When Zn₂Cd₂Se₃Te in Pm is calculated with SevenNet-l3i5 (machine-learned potential), the lowest Γ-point phonon frequency excluding acoustic modes (imaginary reported as negative) is 23.21 cm⁻¹.
We ran r2SCAN meta-GGA on ScGa2AlN4 in P-4m2 (-3% biaxial strain in the (110) plane, other dimensions held) and found that its energy difference ΔE with respect to the unstrained lattice is 29.16 meV atom⁻¹ and its average of the two in-plane principal stresses (tension taken as positive) is -13.57 GPa.
We ran HISS on Sc₃In₃AlGaN₈ in P2/m and found that its theoretical bandgap energy is 3.19 eV.
When CsRbTe in P4₂/mmc is calculated with r2SCAN meta-GGA (remark: without LO-TO splitting), the highest phonon wavenumber at q = 0 (without LO–TO splitting) is 85 cm⁻¹.
We ran GGA-PBEsol on HfZr₂Rh₆Ga₃ in Immm (at 7.5 GPa) and found that its lowest Γ-point phonon frequency excluding acoustic modes (imaginary reported as negative) is 104.5 cm⁻¹.
When Ba3SrHf2S8 in C2 is calculated with GGA-PBEsol (remark: without LO-TO splitting), the highest phonon wavenumber at q = 0 (without LO–TO splitting) is 379 cm⁻¹.
When VRh in Cmmm is calculated with r2SCAN meta-GGA, the cell volume per atom is 13.4 Å^3/atom. Experiment gives VRh (P4/mmm) a volume of 13.58 Å³/atom (diffraction).
We ran GGA-PBEsol on beta-LiAl in Fd-3m (+2.25% biaxial strain in the (110) plane, other dimensions held) and found that its bulk resistivity at room temperature is 34.0 micro-ohm cm. Measurements on unstrained LiAl (Fd-3m) find a resistivity of 27 μΩ cm (295 K).
We ran optB88-vdW on GaAl5Sb5As in Cm and found that its cell volume per atom is 29.2 Å^3/atom.
When Ga5P4Sb in R3m (at 6 GPa) is calculated with SCAN (remark: doubtful: the gap is so narrow that the bands may be crossed or inverted), the theoretical bandgap energy is 0.10 eV.
When GaAl₂As₃ in I4̄m2 (-1% uniaxial strain along [001]) is calculated with r2SCAN meta-GGA, the theoretical lowest direct bandgap is 1.684 eV.
We ran HSE06+D3(BJ) on GeSnS3Se in Pm and found that its theoretical bandgap energy is 1.10 eV.
When AuInSTe in Cc is calculated with GGA-PBEsol, the average high-frequency dielectric constant is 9.650 and the polarization-averaged long-wavelength refractive index is 3.107.
When ordered Rb₀.₈K₀.₂H in R3̄m is calculated with PET-MAD-S 1.6+D3(BJ) (machine-learned potential), the formation energy is -0.28 eV per atom.
When Ir₅Pt in Cmmm (-1% biaxial strain in the (001) plane) is calculated with PET-MAD-S 1.6 (machine-learned potential), the lowest Γ-point phonon frequency excluding acoustic modes (imaginary reported as negative) is 100.1 cm⁻¹.
We ran r2SCAN meta-GGA on ringwoodite (magnesium orthosilicate) and found that its total (electronic + ionic) dielectric constant is 7.5. Measurements on Mg2SiO4 (forsterite, Pnma) find a static permittivity of 6.22 (298 K).
We ran BEEF-vdW on SrAgNiZn in R3m and found that its theoretical bandgap energy is 0.00 eV.
We ran DFT-LDA on InBN₂ in P4̄m2 and found that its Debye temperature from elastic constants is 668.1 K.
When SbGaS₃ in R3c is calculated with DFT-LDA, the m_e* is 1.11 mₑ.
When NbNiGe in F4̄3m is calculated with MACE-MPA-0 (machine-learned potential), the G_H is 66.97 GPa, the Hill-averaged Young's modulus is 177.4 GPa, the single-crystal elastic constant C11 is 250.1 GPa, the single-crystal elastic constant C12 is 127.1 GPa, the single-crystal elastic constant C44 is 70.89 GPa and the Voigt-Reuss-Hill Poisson ratio ν_VRH is 0.324.
We ran DFT-LDA on K₂TeI₄ in I4/mmm and found that its bulk modulus K is 14 GPa.
We ran GGA-PBEsol on Mg₂ZnS₃ in Cc (on the lattice of Mg2ZnSe3) and found that its theoretical lowest direct bandgap is 2.211 eV.
We ran r²SCAN+D3(BJ) on SnWMoS₆ in Cm (remark: doubtful) and found that its m_e* is 1.04 mₑ.
When CuTaO₃ in C2/m is calculated with r2SCAN meta-GGA, the total (electronic + ionic) dielectric constant is 12.8.
We ran PET-OMat-S (machine-learned potential) on TiIrPtNi in Pmmm and found that its G_H is 124.6 GPa, its Hill-averaged Young's modulus is 318.0 GPa, its Voigt-Reuss-Hill Poisson ratio ν_VRH is 0.276, its longitudinal wave speed c_L in a polycrystal is 5.227 km/s, its shear sound speed (polycrystalline) is 2.905 km/s and its Debye temperature from elastic constants is 400.7 K.
We ran MACE-MPA-0 (machine-learned potential) on Nb2GaC MAX phase in P63/mmc (-0.75% biaxial strain in the (0001) plane) (remark: without LO-TO splitting) and found that its highest phonon wavenumber at q = 0 (without LO–TO splitting) is 519 cm⁻¹.
We ran r²SCAN+SOC on Sc₃AsS₂ in P3̄m1 and found that its density of electronic states g(E) within roughly 0.2 eV on either side of the Fermi level is 0.451 states/eV per atom.
When RuRh₃Al₄ in P4/mmm is calculated with revTPSS, the density of electronic states g(E) within roughly 0.2 eV on either side of the Fermi level is 0.215 states/eV per atom.
We ran HSE03 on Ti₂CAs in R3m and found that its density of electronic states g(E) within roughly 0.2 eV on either side of the Fermi level is 0.547 states/eV per atom and its average Fermi velocity is 4.314 10⁵ m/s.
We ran Stillinger-Weber (force field) on ordered HgS₀.₇₅Te₀.₂₅ in R3m and found that its bulk modulus K is 60 GPa.
When magnesium tantalate in P4₂/mnm (-1.6% uniaxial strain along [110]) is calculated with HSE06 hybrid DFT, the cell volume per atom is 11.3 Å^3/atom. In experiments on unstrained MgTa2O6 (P42/mnm), the volume is 11.38 Å³/atom (diffraction).
When LiHg₂AlSe₄ in I4̄ (+2% biaxial strain in the (110) plane) is calculated with GGA-PBEsol, the lowest Γ-point phonon frequency excluding acoustic modes (imaginary reported as negative) is 28.43 cm⁻¹.